RbAlS<sub>2</sub> (Ama2) by r2SCAN meta-GGA => electron effective mass 0.39 m0
LaCoH<sub>6</sub> (R-3m) by DFT-LDA => electron effective mass 0.70 m0
K<sub>2</sub>Ca<sub>2</sub>BiAs (P4mm), +1.5% biaxial strain parallel to (001) by DFT-LDA => strain energy 1.576 meV/atom, average in-plane stress (σ<sub>xx</sub> + σ<sub>yy</sub>)/2 (tensile > 0) 0.478 GPa
Al<sub>5</sub>AsSb<sub>4</sub> (R3m) by GGA-PBEsol (remark: without LO-TO splitting) => ω<sub>max</sub>(Γ) 353 1/cm
ScRh3B2 (P6/mmm) by PBEsol+DMFT => largest persistent d-electron local moment in the paramagnet 0.015 μB, largest instantaneous d-shell moment m<sub>inst</sub> 1.237 μB, m*/m<sub>band</sub> 1.062
GeSn<sub>9</sub> (R3m), +3% (0001) biaxial strain, out-of-plane dimension fixed by HSE06 hybrid DFT => D(E) averaged from about 0.2 eV below to about 0.2 eV above E<sub>F</sub> 0.051 states/eV per atom, strain energy 19.80 meV/atom, average in-plane stress (σ<sub>xx</sub> + σ<sub>yy</sub>)/2 (tensile > 0) 2.898 GPa
LaIrAs (I41md), +2% biaxial strain in the (100) plane, other dimensions held by r2SCAN meta-GGA (remark: without LO-TO splitting) => ω<sub>max</sub>(Γ) 219 1/cm
Zr5Co4Cu (P4/mmm) by r2SCAN meta-GGA => V/N 16 A^3/atom
AuNa3 (I4/mmm) by GGA-PBEsol => D(E) averaged from about 0.4 eV below to about 0.4 eV above E<sub>F</sub> 0.288 states/eV per atom, highest zone-center phonon frequency of the computed cell 196.5 1/cm
KLiTe (Pnma) by PET-OMAD-S (machine-learned potential) => V/N 28 A^3/atom [lab value: KLiTe (P4/nmm): volume 30.12 Å³/atom (diffraction)]
zirconium trialuminide (P4/mmm) by GGA-PBEsol => D(E) averaged from about 0.2 eV below to about 0.2 eV above E<sub>F</sub> 0.675 states/eV per atom, direction-averaged ω<sub>p</sub> 5.781 eV, ħω_p,ab 5.774 eV, direction-averaged ρλ 9.493 10⁻¹⁶ Ω m², product of resistivity and electron mean free path in the ab plane 9.281 10⁻¹⁶ Ω m², out-of-plane (c-axis) ρλ product 9.948 10⁻¹⁶ Ω m²
NbZr3C2N2 (Cmmm) by r2SCAN meta-GGA => V/N 12 A^3/atom
Pb<sub>2</sub>SeTe (Pmm2), +0.8% [010] uniaxial strain by HISS => lowest Γ-point phonon frequency excluding acoustic modes (imaginary reported as negative) -52.84 1/cm
LaLuV<sub>2</sub>O<sub>8</sub> (I-4m2), +0.5% biaxial strain parallel to (001) by GGA-PBEsol => V/N 14 A^3/atom
Be<sub>2</sub>CdZn<sub>2</sub>Te<sub>5</sub> (I-4m2) by GGA-PBEsol => formation energy per atom -0.3 eV atom⁻¹
CaAgP (P63/mmc) by GGA-PBEsol (remark: doubtful: the gap is so narrow that the bands may be crossed or inverted) => theoretical direct gap E<sub>g</sub>,dir 0.184 eV
Ba2ZrS2Te2 (I4/mmm) by r2SCAN meta-GGA => lowest Γ-point phonon frequency excluding acoustic modes (imaginary reported as negative) 50.76 1/cm
Zr<sub>3</sub>ScAg<sub>4</sub>Ga<sub>4</sub> (C2/m) by r2SCAN meta-GGA => density 7.767 g/cc, ⟨d<sub>NN</sub>⟩ 2.720 Å, a 14.80 Å, cell length b 4.487 Å, lattice constant c 7.787 Å, cell angle beta (conventional cell) 121.7 °
BiYF<sub>6</sub> (Fm-3m) by HSE06 hybrid DFT => theoretical energy gap 6.9 eV
AlAuIn2P2Sb2 (#1) by PET-OMat-S (machine-learned potential) (remark: without LO-TO splitting) => ω<sub>max</sub>(Γ) 428 1/cm
CaNiC2 (Amm2) by HSE03 (remark: doubtful) => theoretical energy gap 0.4 eV
Cs<sub>2</sub>Li<sub>4</sub>Br<sub>5</sub>Cl (I-42m) by r²SCAN0 => theoretical direct gap E<sub>g</sub>,dir 6.931 eV
Ca2BiSbO6 (R-3) by HSE06 hybrid DFT => theoretical energy gap 3.8 eV
TaAu (P2<sub>1</sub>/m), lattice fixed to that of VAu by GGA-PBEsol (remark: doubtful) => D(E) averaged from about 0.2 eV below to about 0.2 eV above E<sub>F</sub> 0.715 states/eV per atom
Ba2SrV2O8 (R-3m) by GGA-PBEsol => bulk modulus B<sub>0</sub> 82 GPa
BaCuSn3 (I4mm), +1% biaxial strain in the (100) plane, other dimensions held by r2SCAN meta-GGA => ⟨d<sub>NN</sub>⟩ 2.884 Å, shortest Ba–neighbor distance in the first coordination shell 3.654 Å, maximum first-shell bond length around barium 3.903 Å
ZrPtS<sub>3</sub>Te (P3m1) by r²SCAN+rVV10+SOC => D(E) averaged from about 0.2 eV below to about 0.2 eV above E<sub>F</sub> 0.179 states/eV per atom
Rb<sub>2</sub>PdCl<sub>3</sub>Br (Amm2) by TASK => theoretical energy gap 2.0 eV
Ga<sub>5</sub>Al<sub>2</sub>SbAs<sub>6</sub> (R3m), uniaxial ε_[11-20] = +3%, ε<sub>⊥</sub> = 0 by MACE-MPA-0 (machine-learned potential) => strain energy 7.205 meV/atom, σ (uniaxial, tension positive) 3.040 GPa
cobalt distannide (I4/mcm) by r2SCAN meta-GGA => phonon contribution to the basal-plane electrical resistivity at 300 K 10.42 micro-ohm cm, c-axis electron-phonon resistivity at 300 K 21.47 micro-ohm cm, electron-phonon coupling strength λ 0.237, electron mean free path (EMFP) at 300 K 12.37 nm
In3GaSe2S2 (R3m) by r²SCAN+D3(BJ)-ATM => theoretical direct gap E<sub>g</sub>,dir 1.123 eV
trirutile magnesium tantalate, -1.6% [110] uniaxial strain by GGA-PBEsol => lowest Γ-point phonon frequency excluding acoustic modes (imaginary reported as negative) 15.21 1/cm